Simulation summary

At the WC level, Cu₄PtPdCo₂ [No. 99] (at a pressure of 5 GPa) shows a magnetic moment of 0.47 μB per atom.

According to LDA (VWN), Heusler Pd₂MnSb (+1.6% axial strain along [001] at fixed cross-section) has a magnetic moment of 1.06 μB per atom. Measurements on unstrained Pd2MnSb (Fm-3m) find a saturation moment per atom of 1.1 μB (powder).

According to DFT (PBE), Co₂Cu₂Ru [No. 139] has a magnetic moment of 0.65 μB per atom.

At the DFT (PBEsol) level, MoV₂NbS₆ [No. 146] (ε_biax = +1.5% in the (0001) plane, all other strains zero) shows a magnetic moment of 0.08 μB per atom.

At the HSE06 hybrid DFT level, Cr2TaNbO8 [Imm2] shows a magnetic moment of 0.50 μB per atom.

According to DFT (PBEsol), PtCo₇Fe₂ [No. 156] has a magnetic moment of 1.68 μB per atom.

According to rSCAN, FeLiPO₄ [No. 62] has a magnetic moment of 0.57 μB per atom. Experimentally, it has a saturation moment per atom of 0.6286 μB (orthorhombic olivine, single crystal, in a saturating field, 5 K, pulsed-field magnetization).

According to DFT (PBEsol), Fe₄DyLu [No. 216] (ε_biax = +2.4% in the (001) plane, all other strains zero) has a magnetic moment of 0.19 μB per atom.

At the HSE06 hybrid DFT level, Cu₂Ni₂N [No. 123] (+1.6% strain applied along the [110] axis) shows a magnetic moment of 0.19 μB per atom.

At the DFT (PBE) level, Zr4Mo5Fe3 [C2/m] (-1% uniaxial strain along [010]) shows a magnetic moment of 0.35 μB per atom.

According to DFT (PBE), MnLiF₃ [No. 148] (remark: not the ground state) has a magnetic moment of 1.00 μB per atom.

At the DFT (PBEsol) level, ReCl6 [R-3] (at 6 GPa) shows a magnetic moment of 0.12 μB per atom.